* ordered InAs₀.₆Sb₀.₄ in R3m, #160: PBE+D3(BJ) (remark: doubtful: it includes the strain energy of another functional's geometry) heat of formation -0.10 eV atom⁻¹
* α-quartz SiO2 in P3221: PBE (remark: doubtful: it includes the strain energy of another functional's geometry) heat of formation -2.68 eV atom⁻¹; vs observed: formation enthalpy = -911 kJ/mol, or -3.15 eV/atom (α-quartz, 298 K)
* SrMgHfTiO6 in Pmm2: PBEsol heat of formation -3.12 eV atom⁻¹
* HfMn₃Fe₃Ge₆ in P2, #3: PET-OMat-S (machine-learned potential) heat of formation -0.27 eV atom⁻¹
* MgSnZn₆O₈ in Cm, #8: MACE-MPA-0 (machine-learned potential) heat of formation -1.61 eV atom⁻¹
* Sc₄InAl₂N₇ in R3m, #160: PBE heat of formation -1.31 eV atom⁻¹
* Be₆Te₅S in Cm, #8: PBEsol heat of formation -0.44 eV atom⁻¹
* Pb₃Zr₂TiO₉ in Pm, #6: vdW-DF (remark: doubtful: it includes the strain energy of another functional's geometry) heat of formation -2.59 eV atom⁻¹
* Zn4SSeTe2 in Amm2: r²SCAN heat of formation -0.70 eV atom⁻¹
* RuIr in R-3m: LDA (remark: doubtful: it includes the strain energy of another functional's geometry) heat of formation 0.00 eV atom⁻¹
* MgZnSi₂N₄ in Pc, #7: PET-OMat-S (machine-learned potential) heat of formation -1.04 eV atom⁻¹
* Sn4Se5S3 in P1: LDA heat of formation -0.28 eV atom⁻¹
* silver aluminium telluride (AgAlTe₂) in I4̄2d, #122: PET-MAD-S 1.6+D3(BJ) (machine-learned potential) heat of formation -0.41 eV atom⁻¹
* K₃SO₂ in P3, #143: SevenNet-l3i5 (machine-learned potential) heat of formation -1.05 eV atom⁻¹
* copper antimony disulfide (CuSbS₂) in Pmn2₁, #31: PET-MAD-S 1.6 (machine-learned potential) (remark: doubtful: it relaxed to a cell whose proportions differ from the given one's by over 8%) heat of formation -0.28 eV atom⁻¹; vs observed: CuSbS2 (Pnma): formation enthalpy = -126.9 kJ/mol (powder, 298 K, EMF with a Cu+ solid electrolyte)
* Sr₄Sb₄Bi₃P in I4mm, #107: LAK (remark: doubtful: it includes the strain energy of another functional's geometry) heat of formation -0.48 eV atom⁻¹
* KLi₄NbO₅ in P1̄, #2: LDA heat of formation -2.53 eV atom⁻¹
* Zn₃Ag₅ in Amm2, #38: LAK (remark: doubtful: it includes the strain energy of another functional's geometry) heat of formation 0.08 eV atom⁻¹
* In₃AsP₂ in P4mm, #99: PBE heat of formation -0.01 eV atom⁻¹
* Ba4HfZrPb2O12 in I4/mmm: SCAN (remark: doubtful: it includes the strain energy of another functional's geometry) heat of formation -2.81 eV atom⁻¹
* InAlSbBi in R3m, #160: PBE+D3(BJ) heat of formation 0.04 eV atom⁻¹
* RhPbBi in Ima2, #46: rev-vdW-DF2 (remark: doubtful: it includes the strain energy of another functional's geometry) heat of formation -0.09 eV atom⁻¹
* SnSi₂Ge₃ in P3m1, #156: PBEsol heat of formation 0.07 eV atom⁻¹
* MnP₂SnS₆ in C2, #5, 2D sheet, 1L: rev-vdW-DF2 heat of formation -0.38 eV atom⁻¹
* Bi₄Sb₂S₉, 2D sheet: PET-OMAD-S (machine-learned potential) heat of formation -0.34 eV atom⁻¹
* B2NP in R3m: PET-OMAD-S (machine-learned potential) heat of formation -0.38 eV atom⁻¹
* ordered In₀.₅Al₀.₅N in P3m1, #156: PBE heat of formation -0.53 eV atom⁻¹
* HfSnS2Se2 in Pm: PET-OMat-S+D3(BJ) (machine-learned potential) heat of formation -0.94 eV atom⁻¹
* W₂Mo in P3̄m1, #164: LDA heat of formation 0.00 eV atom⁻¹
* ordered Sc₀.₆Al₀.₄N in C2/m, #12: PBEsol heat of formation -1.71 eV atom⁻¹
* InGa4As3Sb2 in Cm: PBE heat of formation -0.24 eV atom⁻¹
* CaCdSn2O6 in R3: PBEsol heat of formation -1.94 eV atom⁻¹